weberite-type Na2ZnAlF7: calculated and measured properties

### Volume
| source | value | notes |
|---|---|---|
| the RPA on the volume (on PBEsol's orbitals) | 12.09 Å³/atom | calculated |
| DFT-r2SCAN | 11.9 Å³/atom | calculated |
| lab | 11.93 Å³/atom | diffraction |